* LaMg2Ni9 in R-3m, #166: r2SCAN, at 300 K with vibrations volume at 300 K with vibrations by r2SCAN 13.57 Å³ per atom
* TaPd2 in Immm: r2SCAN, at 300 K with vibrations volume at 300 K with vibrations by r2SCAN 15.68 Å³ per atom [lab value: volume = 15.36 Å³/atom (diffraction)]
* Y2Mo2C3 in C2/m, #12: r2SCAN, at 300 K with vibrations volume at 300 K with vibrations by r2SCAN 14.96 Å³ per atom
* LaTi4Se8 in C2, #5: r2SCAN, at 300 K with vibrations volume at 300 K with vibrations by r2SCAN 25.34 Å³ per atom
* ordered Cd0.75Zn0.25S in I-42m, #121: r2SCAN, at 300 K with vibrations volume at 300 K with vibrations by r2SCAN 23.93 Å³ per atom
* M-GdNbO4: r2SCAN, at 300 K with vibrations volume at 300 K with vibrations by r2SCAN 12.86 Å³ per atom
* TiMo2AlC2 in P63/mmc: r2SCAN, at 300 K with vibrations volume at 300 K with vibrations by r2SCAN 12.19 Å³ per atom
* CrGeO4 in I41md, #109: r2SCAN, at 300 K with vibrations volume at 300 K with vibrations by r2SCAN 9.46 Å³ per atom
* PtZn3 in I4/mmm, #139: r2SCAN, at 300 K with vibrations volume at 300 K with vibrations by r2SCAN 14.14 Å³ per atom
* Sc4C3 in I-43d, #220: r2SCAN, at 300 K with vibrations volume at 300 K with vibrations by r2SCAN 13.50 Å³ per atom
* La2Ga2Si3 in C2/m, #12: r2SCAN, at 300 K with vibrations volume at 300 K with vibrations by r2SCAN 23.17 Å³ per atom
* VCo2Ni in R-3m, #166: r2SCAN, at 300 K with vibrations volume at 300 K with vibrations by r2SCAN 10.99 Å³ per atom
* Sr3MgSi2O8 in C2/c, #15: r2SCAN, at 300 K with vibrations volume at 300 K with vibrations by r2SCAN 12.96 Å³ per atom [lab value: Sr3MgSi2O8 (P21/c): volume = 12.78 Å³/atom (diffraction)]
* Co9Ge4B2 in I-42m, #121: r2SCAN, at 300 K with vibrations volume at 300 K with vibrations by r2SCAN 10.83 Å³ per atom
* Ti2Pt in Fd-3m, #227: r2SCAN, at 300 K with vibrations volume at 300 K with vibrations by r2SCAN 16.95 Å³ per atom
* MnPd2 in Pnma, #62: r2SCAN, at 300 K with vibrations volume at 300 K with vibrations by r2SCAN 15.04 Å³ per atom
* AgInSeS in Cc: r2SCAN+rVV10, at 300 K with vibrations volume at 300 K with vibrations by r2SCAN 25.88 Å³ per atom
* MgZn3Se4 in P-43m: r2SCAN, at 300 K with vibrations volume at 300 K with vibrations by r2SCAN 23.81 Å³ per atom
* Ag2BeGeO4 in I-4: r2SCAN, at 300 K with vibrations volume at 300 K with vibrations by r2SCAN 11.92 Å³ per atom
* ordered TiSn0.25Si0.75 in P21/m, #11: r2SCAN, at 300 K with vibrations volume at 300 K with vibrations by r2SCAN 16.31 Å³ per atom
* Ti2Si2O7 in C2/m, #12: r2SCAN, at 300 K with vibrations volume at 300 K with vibrations by r2SCAN 11.13 Å³ per atom
* Y3SnC in Pm-3m: r2SCAN, at 300 K with vibrations volume at 300 K with vibrations by r2SCAN 23.56 Å³ per atom
* ScTi3N4 in Cmmm, #65: r2SCAN, at 300 K with vibrations volume at 300 K with vibrations by r2SCAN 9.99 Å³ per atom
* Hf3Zr2Si4 in P41212, #92: r2SCAN, at 300 K with vibrations volume at 300 K with vibrations by r2SCAN 18.11 Å³ per atom
* monoclinic SrNb2O6: r2SCAN, at 300 K with vibrations volume at 300 K with vibrations by r2SCAN 13.35 Å³ per atom [lab value: volume = 13.18 Å³/atom (diffraction)]
* Al2GeTe in I-42d, #122: r2SCAN, at 300 K with vibrations volume at 300 K with vibrations by r2SCAN 26.97 Å³ per atom
* Mg2HgCdS4 in I-42m, #121: r2SCAN+rVV10, at 300 K with vibrations volume at 300 K with vibrations by r2SCAN 23.97 Å³ per atom
* Pd2As in Cmc21, #36: r2SCAN, at 300 K with vibrations volume at 300 K with vibrations by r2SCAN 15.75 Å³ per atom [lab value: volume = 14.98 Å³/atom (diffraction)]
* Li4PbO4 in Cmcm, #63: r2SCAN, at 300 K with vibrations volume at 300 K with vibrations by r2SCAN 11.13 Å³ per atom [lab value: volume = 10.99 Å³/atom (diffraction)]
* B2 FeCo: r2SCAN, at 300 K with vibrations volume at 300 K with vibrations by r2SCAN 11.53 Å³ per atom [lab value: volume = 11.66 Å³/atom (diffraction)]
* KSn4Se8 in R-3m, #166: r2SCAN+rVV10, at 300 K with vibrations volume at 300 K with vibrations by r2SCAN 32.52 Å³ per atom
* CaRu2C2 in Fddd, #70: r2SCAN, at 300 K with vibrations volume at 300 K with vibrations by r2SCAN 13.56 Å³ per atom